AuSnSb (F-43m) | PBEsol | V/N 25.4 A^3/atom
ScTaO₄ (scandium tantalate) (P2₁/c) | PBEsol | V/N 11.8 A^3/atom
CuZn₂Zr₃ (P4/mmm) | HSE06 | V/N 18.2 A^3/atom
B2 PdAl (Pm-3m) | r2SCAN+rVV10 | V/N 14.1 A^3/atom
ordered Zn₂Sn₀.₇₅Ge₀.₂₅O₄ (Cm) | r2SCAN+D3(BJ) | V/N 11.3 A^3/atom
ordered HfSi₀.₅Ge₀.₅O₄ (I4̄m2) | LDA | V/N 10.9 A^3/atom
Bi₂GeTe₄ (R3m) | r2SCAN+rVV10+SOC | V/N 33.0 A^3/atom [experiment: Bi2GeTe4 (R-3m): volume = 29.61 Å³/atom (diffraction)]
GaS (gallium(II) sulfide) (R3̄m) | LDA | V/N 20.8 A^3/atom [experiment: GaS (P63/mmc): volume = 21.57 Å³/atom (diffraction)]